Calculated properties

Formula	Space group	System	Method	Remark	Calculated Eg [eV]	lab value
HfRu2TiO8	Cmm2	-	PBEsol	-	0.0	-
Sr2AgZn	Amm2	-	BEEF-vdW	-	0.0	-
SrCuSeF	P4/nmm, #129	ε = +2% along [110], all other strain components zero	HISS	-	2.8	SrCuSeF (P4/nmm): optical gap 2.8 eV (at an unstated temperature, by optical transmission, on a film)
Cr-Ir-Rh compound Cr₄IrRh₃	I4/mmm, #139	-	LAK	-	0.0	-
CuAlSTe	I2₁2₁2₁, #24	-	DD-r2SCANH	-	2.0	-
Al₃AsSb₂	I4̄m2, #119	uniaxial strain ε = -3% along [001]	RS-DDH	-	1.4	-
Pd-Sn compound PdSn₂	Pnnm, #58	-	HSEsol	-	0.0	PdSn2 (I41/acd): band gap 0 eV (a metal, no gap)
potassium rhodium telluride (KRhTe₂)	R3̄m, #166	-	TM	-	0.6	-
Ba2MgIn3	Cm	-	HISS	-	0.0	-
Ba₂H₃Br	P3̄m1, #164	+3% [112̄0]/[11̄00] shear strain	evGW@r2SCAN	-	4.6	-
Ga₅AlN₂As₄	P3m1, #156	-	LAK	-	0.0	-
barium carbodiimide (BaCN₂)	R3̄m, #166	(0001) plane strained biaxially by -1%	rSCAN	-	3.2	-
hafnium tin selenide (HfSn₃Se₈)	P3̄m1, #164	-	GW (G0W0@HSE06)	-	1.0	-
lanthanum palladium silicide (LaPdSi)	P6̄m2, #187	uniaxial strain ε = +2.4% along [11̄00]	HISS+SOC	-	0.0	-
AlN	P42/mnm	+1% biaxial strain in the (110) plane	HSE06	-	5.1	unstrained AlN (phase not stated): band gap 6.2 eV (298 K, second group's measurement, ±0.1 eV, optical absorption)
CoNi2Ge3	P4/mmm	-	PBEsol+SOC	-	0.0	-
PbGeO4	P21/c	-	HSE06	-	1.1	-
Bi₂VSbO₈	I4̄, #82	at p = 5 GPa	HSE06	-	3.6	-
Mg₂Sc₂MoWO₈	C2/m, #12	-	r2SCAN+D3(BJ)-ATM	not the ground state	0.8	-
rhombohedral barium metatitanate	-	-	WC	-	2.5	BaTiO3 (P4mm): band gap 3.2 eV
K₃ClBr₂	P3̄m1, #164	at p = 0.5 GPa	HSE06	-	5.8	-
VGeP	P4/nmm, #129	-	N12	-	0.0	-
SnGeSi₄	P3m1, #156	-	HSE06	-	0.7	-
NaInI4	I-4	-	SCAN+rVV10	-	2.9	-
magnesium mercury oxide (Mg₂HgO₃)	I4/mmm, #139	-	r²SCAN	-	0.0	-
SrPbSSe	R3m, #160	-	MN12-SX	-	2.5	-
Ru-Rh-Pt compound RuRh₂Pt	P4/mmm, #123	-	HSE12s	-	0.0	-
cobalt aluminum silicide (Co₄Al₅Si₃)	P4̄3m, #215	-	PBEsol	-	0.0	-
L12 TiIr₃	Pm3̄m, #221	at p = 5 GPa	HSE06	-	0.0	-
nickel silver silicide (NiAg₂Si)	I4/mmm, #139	-	HSE06	-	0.0	-
Ca8N2Bi2TeSe	Amm2	-	r2SCAN0	-	2.3	-
Be-Zr-Ti compound Be₄ZrTi	Immm, #71	(001) plane strained biaxially by -0.5%	SOGGA	-	0.0	-